DFT results

Within DFT-HSE06, trigonal Ba3Zr2PbO9 in No. 164 is found to have a calculated band gap of 4.57 eV. Within TPSS, rhombohedral CsRbK2MgAs2 in No. 160 (remark: doubtful: it includes the strain energy of another functional's geometry) is found to have an energy of formation of -0.43 eV per atom. tetragonal NaCuC2 in No. 123 was studied in mBEEF, where its mean electron mass equals 0.39 electron masses. Within HSE03, rhombohedral Si3C in No. 160 is found to have a density of states within about 0.2 eV of the Fermi level of 0.136 states/eV per atom. Within DFT-PBEsol, tetragonal TlPO4 in No. 82 is found to have an elastic constant C11 of 27.76 GPa, an elastic constant C12 of 14.73 GPa, an elastic constant C13 of 15.67 GPa, an elastic constant C33 of 13.82 GPa and an elastic constant C44 of 8.55 GPa. Within MACE-MPA-0 (machine-learned potential), Na3H2F in Immm (at 1.5 GPa) (remark: without LO-TO splitting) is found to have a top optical phonon of 849 cm⁻¹. tetragonal Ba2SrRuO6 in No. 87 (-1.5% biaxial strain in the (001) plane) was studied in DFT (LDA) (remark: not the ground state), where its density of states within about 0.2 eV of the Fermi level equals 0.568 states/eV per atom, its spin polarisation near the Fermi level equals 72.17 % and its largest spin moment on one atom equals 1.122 μB. Within B1WC, CsKAsH in P3m1 is found to have a calculated band gap of 1.70 eV. Within DFT-PBEsol, monoclinic CaY2S3O in No. 8 is found to have a volume of 22.2 Å³ per atom. Within rVV10, monoclinic Ti3TaSe6Te2 in No. 10 is found to have a calculated band gap of 0.00 eV. Within DFT-r2SCAN, wurtzite ZnSe in P63mc is found to have a mean lattice thermal conductivity at 300 K of 18.02 W/(m K), a lattice thermal conductivity across the c axis at 300 K of 17.84 W/(m K) and a mean lattice thermal conductivity at 300 K with a single isotope of each element of 19.07 W/(m K). In experiments on ZnSe (F-43m), the thermal conductivity is 18 W/(m K) (polycrystal, CVD). In experiments on ZnSe (cubic, F-43m), the thermal conductivity is 18 W/(m K) (single crystal). orthorhombic Cs3RbSr2Ca2As4 in No. 42 was studied in DFT-r2SCAN, where its density equals 3.700 g/cm³, its mean distance to the nearest neighbour equals 3.242 Å, its lattice constant a equals 10.65 Å, its lattice constant b equals 10.65 Å, its lattice constant c equals 16.44 Å and its mean distance from Rb to its nearest neighbour equals 3.612 Å. Within optPBE-vdW, orthorhombic LiHSe in No. 40 (remark: without LO-TO splitting) is found to have a top optical phonon of 2275 cm⁻¹. monoclinic SrRuO4F in No. 12 (on the lattice of CaRuO4F) was studied in PBEsol+DMFT, where its largest lasting moment of a d shell in the paramagnet equals 0.579 μB, its largest instantaneous moment of a d shell equals 1.726 μB and its mass enhancement of the quasiparticles equals 1.427. hexagonal Sc3AgGa5 in No. 189 was studied in DFT-r2SCAN, where its density of states within about 0.2 eV of the Fermi level equals 0.421 states/eV per atom. Within DFT-PBEsol, trigonal Sc3AlO6 in No. 164 is found to have a hole mass (harmonic mean over directions) of 0.890 m_e, a shear modulus (Hill average) of 47.40 GPa, a Young's modulus (Hill average) of 130.5 GPa, an elastic constant C11 of 266.0 GPa and an elastic constant C12 of 225.4 GPa. rhombohedral CaMnF6 in No. 148 (+1% biaxial strain in the (0001) plane) was studied in DFT-PBEsol, where its volume equals 14.9 Å³ per atom. Within DFT-HSE06, orthorhombic Fr2CuAgO4 in No. 38 (+3% uniaxial strain along [100]) is found to have a volume of 24.9 Å³ per atom. Within DFT-HSE06, monoclinic Ca2InSbO6 in No. 12 is found to have a calculated band gap of 3.86 eV. Measurements on Ca2InSbO6 (P21/c) find a band gap of 4.5 eV (powder, diffuse reflectance). Within DFT-PBEsol, MgHgTe2 in P3m1 (at 1 GPa) is found to have a volume of 33.2 Å³ per atom. Within DFT-r2SCAN, cubic CrIr3 in No. 221 (+3% uniaxial strain along [111], other dimensions held) is found to have a density of states within about 0.2 eV of the Fermi level of 0.696 states/eV per atom, a mean Fermi velocity of 5.728 10⁵ m/s, a spin polarisation near the Fermi level of 39.91 %, a largest spin moment on one atom of 2.525 μB, an energy relative to the unstrained cell of 23.99 meV/atom and a uniaxial stress, positive in tension of 17.67 GPa. Within DFT-HSE06, trigonal LaCoPoO6 in No. 149 is found to have a calculated smallest direct gap of 3.521 eV. Within DFT-HSE06, trigonal PdTe2 in No. 164 (-2% uniaxial strain along [11-20]) (remark: without LO-TO splitting) is found to have a top optical phonon of 192 cm⁻¹. NiTe5 in Cmmm (at 1.5 GPa) was studied in r²SCAN+rVV10, where its density of states within about 0.2 eV of the Fermi level equals 0.426 states/eV per atom.